Calculated properties

crystal	symmetry	method	remark	result	lab value
In3LaS6	P21/m	HSE06	-	computed direct gap Eg^dir 2.05 eV	-
Mo4Pr2O15	P-1	HSE06	4f levels left out	computed direct gap Eg^dir 4.80 eV	-
Ga2ZnGeN4	I-42m	HSE06	-	computed direct gap Eg^dir 3.04 eV; computed fundamental gap including spin–orbit effects 3.04 eV	Ga2ZnGeN4 (alloy, P63mc): band gap = 3.02 eV
Ba2SiSe4	P21/m	HSE06	-	computed direct gap Eg^dir 3.30 eV	-
Ag2GeSeS2	Cmc21	HSE06	-	computed direct gap Eg^dir 1.48 eV; computed fundamental gap including spin–orbit effects 1.47 eV	-
GdHO	F-43m	HSE06	-	computed direct gap Eg^dir 4.88 eV; computed fundamental gap including spin–orbit effects 4.68 eV	-
GaInZnTe4	I-4	HSE06+D3	-	computed direct gap Eg^dir 1.88 eV; computed fundamental gap including spin–orbit effects 1.47 eV; calculated density 5.96 g/cm³; ΔE vs. competing phases 0 meV/atom	-
beta-BiCsS2	-	HSE06	-	computed direct gap Eg^dir 2.53 eV; computed fundamental gap including spin–orbit effects 2.10 eV	band gap = 1.43 eV (β, CsSbS2 type)
CdIn2S4	I-4	r²SCAN+rVV10	-	computed direct gap Eg^dir 1.95 eV	CdIn2S4 (spinel, Fd-3m): smallest direct gap = 2.62 eV (300 K, allowed transition, optical)
HgGd2O4	P-3m1	HSE06	-	computed direct gap Eg^dir 3.84 eV; computed fundamental gap including spin–orbit effects 3.62 eV	-
Gd4N2Se3	C2/m	HSE06	-	computed direct gap Eg^dir 2.24 eV	-
beta-Cd3TeO6	-	HSE06	-	computed direct gap Eg^dir 2.53 eV; calculated density 6.87 g/cm³; ΔE vs. competing phases -72 meV/atom	-